AM05 gives a substitutional Zr impurity at the Hf site (Zr_Hf) in hafnium tantalum niobium nitride HfTa2NbN4 in P-6m2 (site fraction 1/4) a density of states within about 0.4 eV of the Fermi level of 0.234 states/eV per atom.
revPBE predicts that a (11-20)-cut slab of AsP (thickness t ≈ 9 Å) has a calculated band gap of 0.19 eV.
hybrid DFT (HSE06) predicts that the (110) surface of AlN in F-43m (4.7 Å film) has a calculated smallest direct gap of 3.314 eV. Experiment gives AlN (F-43m) a smallest direct gap of 5.93 eV (film, spectroscopic ellipsometry).
DFT (PBE) predicts that the (11-20) face of ordered Ge0.25Si0.75 in P3m1 (7.7 Å film with H-terminated surfaces) has an ionization potential of 4.85 eV.
DFT (PBE) predicts that the hafnium titanium vanadium oxide Hf2TiVO8 in Cm (remark: doubtful) has a mean electron effective mass of 2.80 electron masses.
DFT-LDA gives the (100) face of ScBSe3 in I-4m2 (5.4 Å thick layer) a density of states within about 0.2 eV of the Fermi level of 0.512 states/eV per atom.
RPBE predicts that Au in Fm-3m has a Poisson's ratio (Hill average) of 0.411, a longitudinal speed of sound in a polycrystal of 2.956 km/s, a transverse speed of sound in a polycrystal of 1.146 km/s and an elastic Debye temperature of 145.6 K. Experiment gives it a Poisson's ratio of 0.42 (fcc, as drawn), a longitudinal speed of sound of 3.24 km/s (approximate), a transverse speed of sound of 1.2 km/s (polycrystal, 295 K) and a Debye temperature of 165 K (low-temperature value).
DFT (r2SCAN) gives a substitutional Sb impurity at the Ge site (Sb_Ge) (site 3 of 3) in SnSi4C2Ge3 in Cm (site fraction 1/9) a density of states within about 0.4 eV of the Fermi level of 0.084 states/eV per atom.
MS2 predicts that a substitutional P impurity at the O site (P_O) in IrO2 (iridium oxide) in Pa-3 (doped with 12.5% phosphorus) (remark: doubtful) has a density of states within about 0.4 eV of the Fermi level of 0.465 states/eV per atom.
DFT (PBEsol) gives Fe2BaOS2 in Pmmn a density of states within about 0.4 eV of the Fermi level of 0.632 states/eV per atom and a largest spin moment on one atom of 2.986 μB. In experiments on it, the ordered moment is 3.17 μB (for Fe, 1.8 K, neutron powder diffraction).
PET-MAD-S 1.6 (machine-learned potential) gives Si4GeC3 in Cm a volume of 12.5 Å³ per atom.
revPBE gives CdSnO3 (cadmium metastannate) in C2/m (remark: doubtful) a hole mass (harmonic mean over directions) of 2.708 m_e.
DFT (PBE) predicts that the (100) face of lead palladium arsenide PbPd2As2 in P4/nmm (8.8 Å thick layer) has a density of states within about 0.2 eV of the Fermi level of 0.546 states/eV per atom.
DFT (PBE) gives Cu3PtAl12 intermetallic in Im-3m a volume of 15.2 Å³ per atom.
DFT (PBEsol) gives In3PSb2 in Imm2 a bulk modulus of 50 GPa.
DFT (PBEsol) predicts that the (10-10) surface of NaBaP in P-62m (13.6 Å film) has a mean distance to the nearest neighbour of 3.011 Å, a distance between the film's outermost nuclei of 12.42 Å and a shortest distance between two atoms of 2.846 Å.
DFT (PBEsol) gives the (11-20) surface of CoPd in P-6m2 (9.3 Å film) a net magnetic moment of 1.12 μB per atom.
PET-MAD-S 1.6 (machine-learned potential) gives the tantalum iridium silicide TaIrSi in Pnma a volume of 14.6 Å³ per atom. Measurements on it find a volume of 14.64 Å³/atom (diffraction).
DFT (PBEsol) gives a sheet of NbSn3S8 (remark: doubtful: the cell and its end members may not have kept one structure) an energy of mixing from SnS2 and NbS2 as such sheets of 69.42 meV/atom.
PBE+D3(BJ) gives Pd2TiTe4Se2 in P3m1 a lattice constant a of 3.848 Å and a lattice constant c of 16.14 Å.
PBEsol+D3(BJ) predicts that neutral Li at an interstitial site (Li_i) in Al3PAs2 in P3m1 (supercell of 24 atoms) (remark: doubtful) has a net spin moment of the cell of 0.297 μB and a largest spin moment on one atom of 0.020 μB.
hybrid DFT (HSE06) gives the (0001) face of scandium indium oxide ScInO3 in R-3 (4.7 Å thick layer) a calculated smallest direct gap of 3.638 eV.
DFT (PBEsol) gives an atomically thin sheet of BiSbSTe2 a calculated widest gap near the Fermi level of 0.769 eV and a calculated gap between filled and empty levels of 0.769 eV.
DFT-LDA predicts that AlGa3As4 in Cm has a mean distance from Ga to its 4 nearest neighbours of 2.440 Å and a mean distance from Al to its 4 nearest neighbours of 2.436 Å.